Q: What does r2SCAN meta-GGA give for Cd5Hg3Te8 (space group Pm) (Pm order with 50% unlike pairs)?
A: The average volume per atom is 35.4 Å3/atom.

Q: What does DFT (PBEsol) give for trigonal CuPtAsI (space group No. 156)?
A: The average volume per atom is 20.4 Å3/atom.

Q: What does DFT (PBEsol) give for ThCr2Si2-type BaRu2As2?
A: The average volume per atom is 20.7 Å3/atom.

Task: estimate the r2SCAN meta-GGA result for shandite-type Ni3Pb2Se2 (space group No. 166) (biaxially strained by +1.5% in the (10-10) plane).
Answer: average volume per atom 19.0 Å3/atom
As measured, unstrained Ni3Pb2Se2 (R-3m) has a volume of 18.59 Å³/atom (diffraction).

Task: estimate the DFT (PBE) result for Zr5CoAl3 (space group P63/mcm).
Answer: average volume per atom 19.6 Å3/atom

Task: estimate the DFT (PBEsol) result for tetragonal SiPdGe (space group No. 129).
Answer: average volume per atom 16.1 Å3/atom

Task: estimate the GFN1-xTB (tight binding) result for tetragonal Al5PAs4 (space group No. 82) (biaxially strained by -3% in the (001) plane).
Answer: average volume per atom 21.0 Å3/atom

Q: What does PET-OMat-S (machine-learned potential) give for monoclinic Al2TaVO8 (space group No. 8)?
A: The average volume per atom is 11.6 Å3/atom.

Task: estimate the DFT (PBE) result for rock-salt AgCl (space group Fm-3m) (at 2 GPa).
Answer: average volume per atom 21.3 Å3/atom
Experiment gives AgCl (Fm-3m) at ambient pressure a volume of 21.33 Å³/atom (diffraction).

Q: What does SevenNet-0 (machine-learned potential) give for PdNi3 (space group Pmmm)?
A: The average volume per atom is 12.1 Å3/atom.

Task: estimate the MACE-MPA-0 (machine-learned potential) result for trigonal InGa2As2Sb (space group No. 156).
Answer: average volume per atom 27.9 Å3/atom

Q: What does PET-MAD-S 1.6 (machine-learned potential) give for Si4GeSn3 (space group R3m) (+0.8% biaxial strain in the (0001) plane)?
A: The average volume per atom is 25.9 Å3/atom.

Task: estimate the MACE-MPA-0 (machine-learned potential) result for InAl4As4Sb (space group Imm2) (-2.4% uniaxial strain along [100]).
Answer: average volume per atom 25.4 Å3/atom

Task: estimate the DFT (PBEsol) result for monoclinic In6Te7 (space group No. 11).
Answer: average volume per atom 30.2 Å3/atom

Task: estimate the RPBE result for SrAs2O6 (space group P-31m).
Answer: average volume per atom 13.6 Å3/atom

Task: estimate the DFT (PBE) result for NiSi (space group Pmmn) (+1.2% uniaxial strain along [010]).
Answer: average volume per atom 11.7 Å3/atom
As measured, unstrained NiSi (Pnma) has a volume of 12.10 Å³/atom (diffraction).

Task: estimate the DFT (PBE) result for monoclinic GaAlSb2 (space group No. 8) (+1.5% axial strain in the [010] direction).
Answer: average volume per atom 30.2 Å3/atom

Task: estimate the DFT (PBEsol) result for hexagonal gallium phosphide (GaP) (space group No. 187).
Answer: average volume per atom 17.3 Å3/atom
In the lab, GaP (F-43m) shows a volume of 20.24 Å³/atom (diffraction).

Q: What does DFT (PBEsol) give for rhombohedral RuNi3Si4 (space group No. 146)?
A: The average volume per atom is 11.5 Å3/atom.

Task: estimate the DFT-LDA result for hexagonal InC (space group No. 194).
Answer: average volume per atom 15.8 Å3/atom

Task: estimate the PET-OMat-S (machine-learned potential) result for trigonal GeSi3C4 (space group No. 156) (biaxially strained by -1% in the (0001) plane).
Answer: average volume per atom 10.7 Å3/atom

Q: What does PET-OMAD-S (machine-learned potential) give for PbTiO3 (space group I4/mcm) (at 12 GPa)?
A: The average volume per atom is 11.3 Å3/atom.
In experiments on PbTiO3 (P4mm) at ambient pressure, the volume is 12.63 Å³/atom (diffraction).

Task: estimate the GFN1-xTB (tight binding) result for Ti5CN4 (space group R-3m) (+2% biaxial strain in the (0001) plane).
Answer: average volume per atom 9.6 Å3/atom

Q: What does rigid-ion Morse (force field) give for SnSi3O8 (space group P3) (-1.5% biaxial strain in the (0001) plane)?
A: The average volume per atom is 18.1 Å3/atom.

Task: estimate the DFT (PBE) result for orthorhombic ZrTaMo2Si4 (space group No. 25).
Answer: average volume per atom 16.0 Å3/atom

Task: estimate the DFT (PBEsol) result for trigonal TaSiC2 (space group No. 156).
Answer: average volume per atom 12.1 Å3/atom

Q: What does r2SCAN meta-GGA give for hexagonal Ta5VN6 (space group No. 174) (+0.5% axial strain in the [1-100] direction)?
A: The average volume per atom is 11.1 Å3/atom.

Q: What does PBE+D3(BJ) give for monoclinic HfZrS2TeSe (space group No. 6)?
A: The average volume per atom is 24.6 Å3/atom.

Task: estimate the DFT (PBEsol) result for monoclinic Ga4P2SbAs (space group No. 8) (biaxially strained by -1.2% in the (001) plane).
Answer: average volume per atom 22.3 Å3/atom

Task: estimate the PET-OMat-S+D3(BJ) (machine-learned potential) result for antifluorite Na2S (space group Fm-3m) (+1% biaxial strain in the (001) plane).
Answer: average volume per atom 22.5 Å3/atom
When unstrained Na2S (Fm-3m) is measured, the volume is 23.39 Å³/atom (diffraction).

Task: estimate the DFT (PBE) result for TiMo3N4 (space group P-3m1).
Answer: average volume per atom 10.0 Å3/atom

Q: What does DFT (PBE) give for orthorhombic SrNi2Si4 (space group No. 70)?
A: The average volume per atom is 18.4 Å3/atom.